Simulation summary

Au1 Lu1 Sn1 [#216], P = 1 GPa; PBEsol; density of electronic states g(E) within roughly 0.2 eV on either side of the Fermi level 0.068 states/eV per atom
Mo1 Si6 W2 [#21], +1.5% isotropic strain within the (001) plane; WC; V/N 13.7 Å³ per atom
Pt1 S2 Se2 Sn1 [#164]; rev-vdW-DF2; softest optical mode frequency at q = 0 (negative if unstable) 25.46 cm-1
Al1 O4 Ta1 [#113], at the lattice parameters of AlVO4; r2SCAN; calculated Eg^dir 4.175 eV
Hf1 Sc1 Si4 Ti2 [#6]; PBEsol; formation energy -0.85 eV per atom
Al2 Co1 Cu1 [#123], P = 10 GPa; EAM (force field); V/N 12.4 Å³ per atom
Ge2 Pd1 Pt3 Si2 [#6], uniaxial strain ε = +0.8% along [001]; MS2; density of electronic states g(E) within roughly 0.2 eV on either side of the Fermi level 0.251 states/eV per atom
6H-SiC [P63mc], +3% biaxial strain in the (0001) plane; PBEsol; length of lattice vector a 3.173 angstrom; c-axis lattice parameter 15.03 angstrom; density 3.049 g/cm3; average nearest-neighbour interatomic distance 1.896 angstrom; shortest Si–neighbor distance in the first coordination shell 1.894 angstrom; longest Si–X distance (X = first-shell neighbor) 1.932 angstrom; vs experimental value: unstrained SiC (6H, P63mc): a = 3.081, c = 15.117 Å (297 K, Debye-Scherrer), density 3210 kg/m³, or 3.21 g/cm³ (300 K)
As1 K1 Mg1 [#129], ε_biax = +3% in the (100) plane, all other strains zero; PBE; average nearest-neighbour interatomic distance 3.006 angstrom; shortest K–neighbor distance in the first coordination shell 3.542 angstrom; longest K–X distance (X = first-shell neighbor) 3.774 angstrom
S2 W1 [#14]; GFN1-xTB (tight binding); V/N 17.1 Å³ per atom; vs experimental value: S2 W1 (R3m): volume 17.74 Å³/atom (diffraction)
trigonal Te; PET-OMAD-S (machine-learned potential) (remark: without LO-TO splitting); highest-frequency Γ mode without LO–TO splitting 131 cm-1; vs experimental value: highest zone-centre phonon 140 cm⁻¹ (trigonal, 300 K, Raman scattering)
O6 Pb1 Sr1 Zr2 [#99]; PBE; V/N 14.8 Å³ per atom
Al1 Ga1 N1 P1 [#8], +0.8% isotropic strain within the (001) plane; PBEsol (remark: doubtful: the gap is so narrow that the bands may be crossed or inverted); calculated Eg^dir 0.128 eV
Cs1 O4 Sr1 V1 [#19]; PBE+U; magnetization M 0.00 μB per atom
wurtzite AlP [#186], uniaxial [1-100] strain of +2%, laterally clamped; PBEsol; static dielectric constant ε0 10.8; vs experimental value: unstrained AlP (zincblende, F-43m): static permittivity 9.8 (298 K)
CsCl-type SnSb; r2SCAN; density of electronic states g(E) within roughly 0.2 eV on either side of the Fermi level 0.575 states/eV per atom; energy relative to the P6/mmm phase 109.4 meV atom⁻¹
MoS2, sheet; LDA; calculated band gap 1.86 eV
Mo3CrN4 [P-3m1], -0.8% uniaxial strain along [1-100]; PBEsol; density of electronic states g(E) within roughly 0.2 eV on either side of the Fermi level 0.564 states/eV per atom; strain energy Es 0.956 meV atom⁻¹; uniaxial tensile stress (negative in compression) -4.162 GPa
Au1 Br4 Na3 [#139]; PBE+D3; calculated Eg^dir 1.953 eV
Cd2 Hg1 S3 [#44], -2.25% isotropic strain within the (001) plane; PBEsol; length of lattice vector a 4.042 angstrom; length of lattice vector b 12.11 angstrom; c-axis lattice parameter 6.027 angstrom; density 5.871 g/cm3; average nearest-neighbour interatomic distance 2.516 angstrom; shortest Cd–neighbor distance in the first coordination shell 2.512 angstrom
Fe2 Ni1 Pd1 [#123], ε_biax = +3% in the (001) plane, all other strains zero; PBEsol; magnetization M 1.65 μB per atom
Mn3FeSb4 [P2/m]; RPBE; magnetization M 1.41 μB per atom
Ga2 La1 Rh3 [#191], -2% isotropic strain within the (0001) plane; MACE-MPA-0 (machine-learned potential); V/N 17.5 Å³ per atom
C1 Hf4 N3 [#12], input structure: variant 1 in space group C2/m; PET-MAD-S 1.6 (machine-learned potential); V/N 11.9 Å³ per atom
HfWTi2O8 [Imm2], -2.4% uniaxial strain along [010], other dimensions held; r2SCAN; average nearest-neighbour interatomic distance 1.968 angstrom; shortest Ti–neighbor distance in the first coordination shell 1.957 angstrom; longest Ti–X distance (X = first-shell neighbor) 1.989 angstrom
Re1 S4 Ti1 [#164]; PBE+D3(BJ); density 5.652 g/cm3; average nearest-neighbour interatomic distance 2.401 angstrom; length of lattice vector a 3.261 angstrom; c-axis lattice parameter 23.11 angstrom; ⟨d⟩ from the Ti site to its 6 NNs 2.414 angstrom
Pt1 Se2, 2D form; PBEsol; average nearest-neighbour interatomic distance 2.497 angstrom; thickness between the outermost atoms 2.593 angstrom; length of lattice vector a 3.696 angstrom; ⟨d⟩ from the Se site to its 3 NNs 2.497 angstrom
Be2 C2 Ta1 V1 [#187], -0.75% isotropic strain within the (10-10) plane; PBEsol; V/N 8.5 Å³ per atom
ordered Mg0.5Zn0.5O [#8], Cm ordering, 50% unlike pairs; PBE+D3(BJ) (remark: doubtful: it includes the strain energy of another functional's geometry); relative energy vs. the Cm ordering with 56% heteroatomic pairs 0.415 meV atom⁻¹
Co2 Sn1 Zn1 [#123], ferromagnetic order; PBE; density of electronic states g(E) within roughly 0.4 eV on either side of the Fermi level 0.722 states/eV per atom; spin polarisation near the Fermi level -0.46 %; largest local magnetic moment (spin contribution) 0.317 μB
C2 Si1 [#164], -1% isotropic strain within the (0001) plane; PET-OMAD-S (machine-learned potential); V/N 8.9 Å³ per atom
La1 Si6 [#63]; PET-OMat-S (machine-learned potential); softest optical mode frequency at q = 0 (negative if unstable) 38.19 cm-1